DFT results

r2SCAN meta-GGA run on PdAuZn in I4mm finished: calculated bandgap = 0.0 eV
DFT (PBEsol) run on BaYPd2P2 in P-3m1 finished: bulk elastic modulus = 97 GPa
EV93 run on Cs2MgICl3 in Immm finished: average electron effective mass = 0.46 mₑ
DD-r²SCANH run on PbAtI in Cm finished: calculated bandgap = 2.9 eV
HSE06+D3(BJ) run on titanium ditelluride in P63mc finished: DOS within ~0.2 eV of E_F = 0.343 states/eV per atom
DFT (PBEsol) run on KNaLi2Be4Sb3P in Cm finished: bulk elastic modulus = 36 GPa
optB86b-vdW run on Be2SnSiP4 in I-4, (001) biaxial strain, ε = +1% finished: calculated bandgap = 0.9 eV
r2SCAN meta-GGA run on BaCl4 in P-1 (remark: without LO-TO splitting) finished: highest phonon wavenumber at q = 0 (without LO–TO splitting) = 410 cm-1
PET-MAD-S 1.6 (machine-learned potential) run on magnesium tetraphosphide in P21/c, external pressure of 2.5 GPa finished: atomic volume = 19 Å³ per atom [experiment: MgP4 (P21/c) at ambient pressure: volume 19.46 Å³/atom (diffraction)]
r²SCAN+rVV10 run on TiMoS3Se in P3m1, +2.25% [11-20] uniaxial strain finished: DOS within ~0.2 eV of E_F = 0.354 states/eV per atom
MACE-MPA-0 (machine-learned potential) run on CdInAsS in R3m, -0.75% [0001] uniaxial strain finished: energy difference ΔE with respect to the unstrained lattice = 0.404 meV atom⁻¹, σ_uniaxial (tensile > 0) = -0.612 GPa
r2SCAN meta-GGA run on KCuCl2 in I-42d, (001) biaxial strain, ε = -1.5% finished: ε(0) = 8
r2SCAN meta-GGA run on Sc2ZrAuCu2Al3 in Amm2 finished: room-temperature resistivity = 53 μΩ cm
DFT (PBEsol) run on Al6P2AsSb3 in P3m1 (remark: without LO-TO splitting) finished: highest phonon wavenumber at q = 0 (without LO–TO splitting) = 429 cm-1
M06-HF run on NaLiSc2Te4 in I-4, using the NaLiGa2Te4 cell parameters finished: calculated E_g^dir = 7.740 eV
DFT (PBEsol) run on Ba2TlIO6 in R-3 finished: atomic volume = 17 Å³ per atom
PBEsol+DMFT run on MgLaNi2Bi2 in P-3m1 finished: largest paramagnetic-state d-shell local moment at long times = 0.068 μB, largest instantaneous d-shell magnetic moment = 0.899 μB, ratio of the quasiparticle effective mass to the band mass = 1.224
DFT (PBEsol) run on ScCuSnS3 in Cmc21 (remark: doubtful) finished: average electronic part of the relative permittivity = 12.50, long-wavelength index of refraction (isotropic average) = 3.536
PET-OMAD-S (machine-learned potential) run on Sr3Ca3SnS8 in R-3m, -1.5% [11-20] uniaxial strain finished: energy difference ΔE with respect to the unstrained lattice = 1.212 meV atom⁻¹, σ_uniaxial (tensile > 0) = -1.029 GPa
DFT (PBEsol) run on CaMnCr4Se8 in F-43m, +0.5% [111] uniaxial strain finished: atomic volume = 22 Å³ per atom
r2SCAN meta-GGA run on Ca2SnGeSe4 in P2/m finished: calculated E_g^dir = 1.229 eV
MACE-MPA-0 (machine-learned potential) run on Ag2Sb2O7 in C2/m (remark: doubtful: it relaxed to a cell whose proportions differ from the given one's by over 8%; without LO-TO splitting) finished: highest phonon wavenumber at q = 0 (without LO–TO splitting) = 754 cm-1
PET-OMat-S (machine-learned potential) run on CuNi2Sn in P4/mmm finished: highest Gamma-point phonon wavenumber of the calculated cell = 250.9 cm-1
HSE06 hybrid DFT run on Lu2In2GaN5 in R-3m finished: calculated bandgap = 2.3 eV